First-principles data

When Mg3Zn3GeO8 in C2/m, no. 12 is calculated with DFT-HSE06, the volume is 10.1 Å³/atom.
When GeSiC2 in P-6m2, no. 187 (+1.5% uniaxial strain along [1-100], other dimensions held) is calculated with r2SCAN+D3(BJ), the average nearest-neighbor distance is 1.828 Å, the min. Si–1NN distance is 1.827 Å and the longest Si bond length in the first coordination shell is 1.837 Å.
When ZnCd2Al2S6 in P1 is calculated with SG4, the enthalpy of formation is -0.76 eV per atom.
We ran rMS-RPBEl on In4S4TeSe in Imm2, no. 44 and found that its volume is 33.7 Å³/atom.
We ran WC on B8 BaO (+1.2% uniaxial strain along [1-100]) and found that its lowest optical-branch frequency at the BZ center (negative for an imaginary mode) is 83.50 cm^-1.
We ran PET-OMat-S (machine-learned potential) on SnVAsO6 in P312 (remark: not the ground state) and found that its volume is 10.9 Å³/atom.
When RbKCa2Sb2 in P4mm, no. 99 is calculated with DFT-r2SCAN, the average ε∞ is 5.431 and the zero-frequency electronic refractive index (directional average) is 2.330.
We ran DFT-r2SCAN on MgTaAu2 in I4/mmm, no. 139 and found that its DOS near EF (about ±0.2 eV) is 0.491 states/eV per atom, its average Fermi velocity is 5.096 10⁵ m/s, its direction-averaged ωp is 4.832 eV, its free-carrier plasma energy in the ab plane is 4.830 eV, its ħω_p,c is 4.839 eV and its ρ0λ averaged over transport directions is 12.25 10⁻¹⁶ Ω m².
When BaSr2CaTe4 in P2/m, no. 10 is calculated with PET-OMAD-S+D3(BJ) (machine-learned potential), the volume is 34.6 Å³/atom.
We ran DFT-PBEsol on Fe2Pd2Al in R-3m, no. 166 and found that its transverse sound velocity vt of the polycrystalline aggregate is 2.370 km/s and its θD from the mean sound velocity is 337.0 K.
When RbNaTeI6 in P312, no. 149 is calculated with PET-MAD-S 1.6 (machine-learned potential) (remark: doubtful: it relaxed to a cell whose proportions differ from the given one's by over 8%), the Voigt–Reuss–Hill shear modulus is 4.31 GPa, the VRH Young's modulus is 11.17 GPa, the elastic constant C11 is 14.89 GPa, the elastic constant C12 is 6.46 GPa, the elastic constant C13 is 6.76 GPa and the elastic constant C33 is 12.47 GPa.
When Cu3Co4Ge2 in P-3m1 is calculated with DFT-HSE06, the net spin moment is 0.85 μB/atom.
When LaTaO4 in C2/m, no. 12 is calculated with DFT-PBEsol, the enthalpy of formation is -3.18 eV per atom.
We ran DFT-PBEsol on Sc3AlN4 in Pm-3m, no. 221 (-2.25% uniaxial strain along [001], other dimensions held) (remark: doubtful: the gap is so narrow that the bands may be crossed or inverted) and found that its calculated band-gap energy is 0.14 eV.
We ran DFT (LDA) on Cu5In in C2/m, no. 12 and found that its volume is 12.4 Å³/atom.
We ran mBEEF on Pd3In in Pm-3m (+2% uniaxial strain along [001], other dimensions held) and found that its calculated band-gap energy is 0.00 eV.
We ran DFT-PBEsol on Ru2CuAl in Fm-3m, no. 225 and found that its lowest optical-branch frequency at the BZ center (negative for an imaginary mode) is 154.9 cm^-1.
We ran PET-OMat-S (machine-learned potential) on Sn3Pb2Si3 in P3m1, no. 156 and found that its lowest optical-branch frequency at the BZ center (negative for an imaginary mode) is 27.71 cm^-1.
We ran BLYP on SrAg2Se2 in P-3m1, no. 164 and found that its conduction-band effective mass is 0.10 m0.
When Ru2O5 in C2/m is calculated with PET-OMat-S (machine-learned potential) (remark: without LO-TO splitting), the highest optical phonon frequency at Γ is 766 cm^-1.
When Sr2Sn4Te5S in C2/m is calculated with MACE-MPA-0 (machine-learned potential) (remark: without LO-TO splitting), the highest optical phonon frequency at Γ is 192 cm^-1.
We ran r2SCAN+D3(BJ) on β-NbNO (+1.5% biaxial strain in the (010) plane, other dimensions held) (remark: without LO-TO splitting) and found that its highest optical phonon frequency at Γ is 796 cm^-1.
We ran DFT-PBEsol on Nb9Fe2Ru in C2/m, no. 12 and found that its DOS near EF (about ±0.4 eV) is 0.801 states/eV per atom.
When Cu2ZnSnS2Te2 in Fmm2, no. 42 is calculated with N12, the calculated band-gap energy is 0.00 eV.
We ran r2SCAN+rVV10 on Ta2CrRuN2 in P4mm, no. 99 and found that its volume is 11.4 Å³/atom.
We ran HSE06+D3(BJ) on ZnN2F2 in C2/m, no. 12 and found that its volume is 14.2 Å³/atom.
We ran PET-OMat-S (machine-learned potential) on TiRhBi in F-43m and found that its volume is 20.7 Å³/atom.
Measurements on unstrained GeO2 (P42/mnm) find a volume of 9.22 Å³/atom (diffraction). When rutile GeO2 (+0.8% uniaxial strain along [001]) is calculated with DFT-r2SCAN, the volume is 9.4 Å³/atom.
We ran r2SCAN+SOC on Zr2Ag in Immm, no. 71 and found that its calculated band-gap energy is 0.00 eV.
When Hg3ZnSe2Te2 in Amm2, no. 38 is calculated with Stillinger-Weber (force field), the volume is 29.4 Å³/atom.
When In4BAs4Sb in R3m, no. 160 is calculated with DFT-r2SCAN, the DOS near EF (about ±0.2 eV) is 0.027 states/eV per atom.
We ran DFT (LDA) on KNaTeBr6 in P312, no. 149 and found that its conduction-band effective mass is 0.92 m0.